Computed values

1T-SSeSn, biaxial ε<sub>∥</sub> = +0.5%, (0001) plane | GW (G0W0@PBE) | calculated smallest direct gap: 1.663 eV
C<sub>2</sub>SiTi (P-4m2) | DFT (LDA) (remark: without LO-TO splitting) | top optical phonon: 775 cm⁻¹
NiO<sub>4</sub>W (P2/c), ε_[100] = +1%, uniaxial | BLYP (remark: not the ground state) | largest spin moment on one atom: 1.560 μB [expt.: unstrained NiO4W (P2/c): ordered moment = 2.25 μB (single crystal, for Ni, single-crystal neutron diffraction)]
rock-salt AgCl (Fm-3m) | GFN1-xTB (tight binding) | mean electron mass: 0.74 electron masses [expt.: electron mass = 0.43 m_e (polaron)]